DFT results

MACE-MPA-0 (machine-learned potential) run on Co1 Mn1 (P3m1, #156) finished: volume = 11 Å³/atom
r2SCAN meta-GGA run on Ag1 Cu2 O4 (Imma, #74), biaxially strained by -1% in the (010) plane finished: volume = 12 Å³/atom
HSE06 hybrid DFT run on Al1 In5 N4 Sb2 (P3m1, #156) finished: volume = 19 Å³/atom
DFT (PBEsol) run on Ag5Li3 (P4/mmm), at 6 GPa finished: volume = 15 Å³/atom
PET-OMAD-S+D3(BJ) (machine-learned potential) run on P2 S7 (P-1, #2) finished: volume = 20 Å³/atom
optPBE-vdW run on Ge1 Pt1 Si1 Ti1 (Pmn21, #31) finished: volume = 16 Å³/atom
r2SCAN meta-GGA run on Cu3 Ru1 Ti4 (Pmm2, #25) finished: volume = 14 Å³/atom
MACE-MPA-0 (machine-learned potential) run on Mo1 O8 V2 (P1, #1), P1-type ordering finished: volume = 14 Å³/atom; vs measured: Mo1 O8 V2 (Cmm2): volume = 13.18 Å³/atom (diffraction)
SCAN run on Heusler VFe2Al, biaxially strained by +1% in the (001) plane finished: volume = 11 Å³/atom
r2SCAN meta-GGA run on Al1 Bi2 O6 Ru1 (R-3, #148), biaxially strained by +1.5% in the (0001) plane finished: volume = 12 Å³/atom
PET-OMat-S (machine-learned potential) run on Li2TlAsS4 (I-42m), +0.5% biaxial strain in the (100) plane finished: volume = 23 Å³/atom
r2SCAN meta-GGA run on K2 Na1 O9 Ta3 (P-3m1, #164) finished: volume = 13 Å³/atom
HSE06 hybrid DFT run on Al4 As5 Bi1 In2 (P3m1, #156), biaxially strained by -2.25% in the (0001) plane finished: volume = 25 Å³/atom
MACE-MPA-0 (machine-learned potential) run on Y2BiO2 (I4/mmm) finished: volume = 21 Å³/atom
DFT (PBEsol) run on Al1 C2 Fe6 Sn1 (P4/mmm, #123), ordered, space group P4/mmm, 33% unlike pairs (remark: doubtful) finished: volume = 10 Å³/atom
CHGNet 0.3.0 (machine-learned potential) run on Hf4GaO8 (F-43m) finished: volume = 15 Å³/atom